Computed values

Measurements on unstrained LiAlSe2 (Pna21) find a band gap of 3.6 eV (powder, optical band gap). With DD-RSH-CAM, we obtain for LiAlSe2 [I-42d] ([100] axis strained uniaxially by -1.6%) a theoretical band gap of 4.59 eV.

When CuBiS2 (Pnma) is measured, the band gap is 1.65 eV. Calculations on CuBiS2 [I-42d] with HSE06 yield a theoretical band gap of 0.72 eV.